Simulation summary

## AlRu2Sc3 [P4/mmm]
DFT (r2SCAN) results
DOS near E_F (about ±0.2 eV): 0.468 states/eV per atom
isotropically averaged Drude plasma energy: 5.048 eV
basal-plane Drude plasma energy ħω_p: 5.544 eV
c-axis unscreened plasma energy: 3.869 eV
ρ_0λ averaged over transport directions: 12.00 10⁻¹⁶ Ω m²
ρλ figure of merit for basal-plane transport: 10.04 10⁻¹⁶ Ω m²

## ScZrGe2As2 [P4mm]
DFT (PBEsol) results
volume: 18.5 Å^3/atom

## MgRbTeI [P3m1]
DFT (r2SCAN) results
conduction-band effective mass: 0.25 m_0

## Fe3Si [Fm-3m], -2.4% uniaxial strain along [001], other dimensions held
DFT (r2SCAN) results
net magnetic moment μ: 1.61 μB/atom
measured: unstrained Fe3Si (DO3, Fm-3m): saturation moment per atom = 1.2 μB (extrapolated to 0 K)

## RbKAuAs [Amm2]
DFT (r2SCAN) results
calculated bandgap energy: 1.20 eV

## IrPS [P213]
r2SCAN-L results
volume: 15.4 Å^3/atom

## alpha-elemental tin [Fd-3m], +1.5% (001) biaxial strain
DFT (r2SCAN) results
volumetric mass density: 5.480 g cm⁻³
average nearest-neighbor distance: 2.859 Å
smallest first-neighbour distance of tin: 2.859 Å
maximum first-shell bond length around tin: 2.859 Å
lattice strain Δd/d_0 of the (001) planes: -1.422 %
measured: unstrained Sn (grey, Fd-3m): density = 5.76 g/cm³ (298 K)

## Ag2ZnTiS3Te [Cm]
MN15 results
volume: 23.4 Å^3/atom

## BeO [F-43m]
DFT (PBEsol) results
volume: 6.9 Å^3/atom
measured: BeO (P63mc): volume = 6.90 Å³/atom (diffraction)

## InSc3Sr2O8 [Cm], under biaxial strain of +2.25% in the (100) plane, other dimensions fixed
DFT (r2SCAN) results
strain energy: 13.73 meV/atom
mean in-plane stress σ_∥ (positive = tensile): 7.252 GPa

## SnTaTi2 [Ama2]
DFT (r2SCAN) results
remark: doubtful
electron-phonon coupling constant λ: 1.415
conduction-electron mean free path at room temperature: 0.787 nm

## Cs2GeF2Cl4 [I4/mmm], pressure: 1 GPa
DFT (r2SCAN) results
ε_s: 5.3

## NbTiB4 [P6/mmm], on the lattice of ZrTiB4
DFT (r2SCAN) results
basal-plane resistivity due to electron-phonon scattering at room temperature: 7.997 micro-ohm cm
phonon-induced electrical resistivity in the c direction at room temperature: 9.116 micro-ohm cm
electron-phonon coupling constant λ: 0.369
conduction-electron mean free path at room temperature: 11.61 nm

## ZnAu2Pt [I-4m2]
DFT (r2SCAN) results
calculated bandgap energy: 0.00 eV

## A15 Ta3Au [Pm-3n], -0.5% biaxial strain in the (001) plane
hybrid DFT (HSE06) results
softest optical mode frequency at q = 0 (negative if unstable): 77.76 cm-1

## MgZnSSe [P-4m2]
N12 results
remark: without LO-TO splitting
highest Γ-point phonon frequency: 375 cm-1

## AgLi3KNBr2 [R3m]
PET-OMat-S (machine-learned potential) results
remark: doubtful: the cell and its end members may not have kept one structure
mixing energy relative to KLi4NBr2 and KAg4NBr2 in the R-3m structure: -50.82 meV/atom

## Zn2CdS3 [Cmc2_1]
DFT (r2SCAN) results
softest optical mode frequency at q = 0 (negative if unstable): 43.36 cm-1
Tr(κ_L)/3 at room temperature: 10.29 W/m-K
isotropic average of the lattice thermal conductivity tensor at room temperature in the absence of isotopic disorder: 10.76 W/m-K

## magnesium telluride [Pmmn]
DD-RSH-CAM results
calculated smallest valence-to-conduction band gap at the same k-point: 3.718 eV
measured: MgTe (zincblende, F-43m): band gap = 3.4 eV (direct, low temperature)

## Hg4S3Te [R3m]
Stillinger-Weber (force field) results
C44: 18.52 GPa
Poisson's ratio (Voigt–Reuss–Hill average): 0.355
isotropic aggregate V_P: 3.280 km s⁻¹
S-wave velocity of the polycrystalline material: 1.554 km s⁻¹
elastic Debye temperature θ_D: 173.7 K

## CaCs2Cl4 [I4/mmm]
hybrid DFT (HSE06) results
volumetric mass density: 2.915 g cm⁻³
average nearest-neighbor distance: 2.929 Å
lattice parameter a: 5.418 Å
c-axis length: 17.38 Å
⟨d_NN⟩ (Ca site, 6-fold coordination): 2.717 Å

## ordered Sn0.25Ge0.75S [Pm], -1.2% (001) biaxial strain
r2SCAN+rVV10 results
maximum first-shell bond length around tin: 2.655 Å
lattice strain Δd/d_0 of the (001) planes: 0.697 %

## ordered Cs0.5Li0.5S [Imm2]
SevenNet-0 (machine-learned potential) results
ΔE_f: -0.87 eV per atom

## PdY2Ge [Amm2]
WC results
calculated bandgap energy: 0.00 eV

## InIrBe4 [F-43m]
SevenNet-0+D3(BJ) (machine-learned potential) results
isotropic aggregate V_P: 5.929 km s⁻¹
S-wave velocity of the polycrystalline material: 2.799 km s⁻¹
elastic Debye temperature θ_D: 431.5 K

## Nb3W3AlSn [R3]
DFT (PBEsol) results
softest optical mode frequency at q = 0 (negative if unstable): 94.43 cm-1
basal-plane resistivity due to electron-phonon scattering at room temperature: 99.89 micro-ohm cm
phonon-induced electrical resistivity in the c direction at room temperature: 97.44 micro-ohm cm
electron-phonon coupling constant λ: 0.457
conduction-electron mean free path at room temperature: 3.579 nm

## InAg2Y3 [P4/mmm]
DFT (r2SCAN) results
DOS near E_F (about ±0.2 eV): 0.663 states/eV per atom
isotropically averaged Drude plasma energy: 3.757 eV
basal-plane Drude plasma energy ħω_p: 3.915 eV
c-axis unscreened plasma energy: 3.421 eV
ρ_0λ averaged over transport directions: 16.29 10⁻¹⁶ Ω m²
ρλ figure of merit for basal-plane transport: 15.35 10⁻¹⁶ Ω m²

## HgLiRbF6 [P312]
DFT (PBEsol) results
volume: 17.3 Å^3/atom

## ordered Mg0.6Zn0.4Se [I-4m2]
PET-MAD-S 1.6 (machine-learned potential) results
C44: 28.20 GPa
Poisson's ratio (Voigt–Reuss–Hill average): 0.320
isotropic aggregate V_P: 4.486 km s⁻¹
S-wave velocity of the polycrystalline material: 2.310 km s⁻¹
elastic Debye temperature θ_D: 263.9 K

## Sn2VS3Se3 [R3], +2.4% (0001) biaxial strain
r2SCAN+D3(BJ) results
softest optical mode frequency at q = 0 (negative if unstable): 59.87 cm-1

## Ag2B2TeS2Se [C2], +3.6% (001) biaxial strain
PET-OMAD-S (machine-learned potential) results
strain energy: 13.20 meV/atom
mean in-plane stress σ_∥ (positive = tensile): 3.017 GPa

## RbPSe3 [Immm]
MS2 results
calculated bandgap energy: 1.35 eV